{"formula": "hcp metallic silver", "sg": "P6₃/mmc, No. 194", "case": "biaxial ε∥ = +1.5%, (0001) plane", "xc": "GFN1-xTB (tight binding)", "V/N [Å3/atom]": 19.2, "experiment": "unstrained Ag (P63/mmc): volume 17.81 Å³/atom (diffraction)"}